Calculations on neutral interstitial Cu in Cd3Hg2S4Se (Cm, monoclinic) (30-atom host supercell) with GGA-PBE yield a calculated width of the largest electronic gap close to EF of 0.253 eV and a calculated E_LUMO − E_HOMO of 0.000 eV.
Calculations on AlBN2 (Cm, monoclinic) with r2SCAN+rVV10 yield a calculated width of the largest electronic gap close to EF of 3.554 eV and a calculated E_LUMO − E_HOMO of 3.554 eV.
With GGA-PBEsol, we obtain for a Pb atom occupying an Al lattice site in Al2Ga3InP6 (Pmm2, orthorhombic) (1 out of 4) a calculated width of the largest electronic gap close to EF of 0.587 eV and a calculated E_LUMO − E_HOMO of 0.000 eV.
Calculations on a Si atom occupying an As lattice site in AsCuN2 (I-42d, tetragonal) (1 out of 8) with LDA yield a calculated width of the largest electronic gap close to EF of 0.334 eV and a calculated E_LUMO − E_HOMO of 0.000 eV.
Calculations on a neutral P-site vacancy in Al2PSb (R3m, rhombohedral) (28-atom host supercell) with HSE06 (remark: doubtful: the step to a band edge, which was taken from another method's bands, may not hold here) yield a calculated width of the largest electronic gap close to EF of 0.319 eV and a calculated E_LUMO − E_HOMO of 0.000 eV.
Calculations on Cl substituting for S (site 3 of 4) in a sheet of Mo3S4Se2 (1 in 12) with GGA-PBE yield a calculated width of the largest electronic gap close to EF of 1.128 eV and a calculated E_LUMO − E_HOMO of 0.221 eV.
Calculations on a Sb atom occupying a P lattice site (site 2 of 2) in alpha-CdP2 (1 out of 16) with GGA-PBEsol yield a calculated width of the largest electronic gap close to EF of 1.245 eV and a calculated E_LUMO − E_HOMO of 1.245 eV. Measurements on undoped CdP2 (P43212) find a band gap of 2.06 eV (single crystal, 300 K).
Calculations on Ga3Al2Sb5 (Cm) with vdW-DF-cx yield a calculated width of the largest electronic gap close to EF of 0.325 eV and a calculated E_LUMO − E_HOMO of 0.325 eV. Measurements on Al0.4Ga0.6Sb (alloy, F-43m) find a band gap of 1.16 eV (300 K, cast ingot, p-type 8.6e17 to 2.8e18 cm-3, optical).
With HSE06@PBE, we obtain for a neutral P-site vacancy in B2NP (R3m, rhombohedral) (52-atom host supercell) a calculated width of the largest electronic gap close to EF of 1.740 eV, a calculated E_LUMO − E_HOMO of 1.740 eV and a largest single-site spin moment (m_max) of 0.156 μ_B.
With PBE+D3, we obtain for Pb substituting for Sr in matlockite-type SrFCl (P4/nmm) (1 in 8) a calculated width of the largest electronic gap close to EF of 5.331 eV and a calculated E_LUMO − E_HOMO of 5.331 eV.
With r2SCAN+rVV10, we obtain for Ga2SeS (R3m) a calculated width of the largest electronic gap close to EF of 1.504 eV and a calculated E_LUMO − E_HOMO of 1.504 eV.
With WC, we obtain for Zr substituting for Y in YAlO3 (R32) (1 in 8) a calculated width of the largest electronic gap close to EF of 3.471 eV and a calculated E_LUMO − E_HOMO of 0.516 eV.